{"formula": "trigonal In₂NP", "sg": "P-3m1, #164", "xc": "r2SCAN+rVV10", "mean atomic volume [A^3/atom]": 16.6}
{"formula": "Au3Ag4In5", "sg": "Cm", "case": "-2.25% biaxial strain in the (010) plane, other dimensions held", "xc": "DFT-r2SCAN", "remark": "doubtful", "total energy per atom referenced to zero strain [meV per atom]": 12.73}
{"formula": "orthorhombic NbW", "sg": "Cmmm, #65", "case": "-0.75% uniaxial strain along [010]", "xc": "DFT-PBE", "lowest q = 0 optical phonon frequency ν_opt (minus sign if imaginary) [cm⁻¹]": 160.4}
{"formula": "trigonal GaAlNAs", "sg": "P3m1, #156", "case": "-2.4% biaxial strain in the (0001) plane", "xc": "DFT (LDA)", "electronic density of states near the Fermi level (within about 0.2 eV) [states/eV per atom]": 0.169}
{"formula": "cubic Ni₄N", "case": "+1% biaxial strain in the (110) plane, other dimensions held", "xc": "LDA (VWN)", "electronic density of states near the Fermi level (within about 0.2 eV) [states/eV per atom]": 1.606, "spin polarisation near the Fermi level [%]": -42.23, "maximum spin magnetic moment on a single atom [μ_B]": 0.609}
{"formula": "WZ InP", "case": "+2% uniaxial strain along [0001]", "experimental value": "InP (P63mc): a = 4.142, c = 6.801 Å (nanostructure, X-ray diffraction); unstrained InP (F-43m): density = 4.8 g/cm³ (given as specific gravity)", "xc": "DFT-r2SCAN", "lattice constant a [Å]": 4.152, "cell parameter along the c axis [Å]": 6.982, "mass density [g/cm3]": 4.645, "mean nearest-neighbor separation [Å]": 2.561, "shortest center-to-vertex distance in the In coordination polyhedron [Å]": 2.561, "d_max from In to its first coordination shell [Å]": 2.590}
{"formula": "monoclinic ordered Ge₀.₇₅Si₀.₂₅", "sg": "Cm, #8", "xc": "GFN1-xTB (tight binding)", "Voigt–Reuss–Hill shear modulus [GPa]": 36.98, "aggregate Young's modulus Y (VRH) [GPa]": 94.86, "Voigt-Reuss-Hill Poisson ratio ν_VRH": 0.283, "Vickers hardness predicted by an empirical model [GPa]": 5.584, "polycrystalline longitudinal sound velocity [km s⁻¹]": 5.326, "polycrystalline transverse sound velocity [km s⁻¹]": 2.932}
{"formula": "tetragonal Sr₂NbTiO₆", "sg": "P4/mmm, #123", "case": "+4.5% biaxial strain in the (100) plane", "xc": "PET-OMAD-S (machine-learned potential)", "total energy per atom referenced to zero strain [meV per atom]": 53.71, "average in-plane stress (tensile positive) [GPa]": 14.08}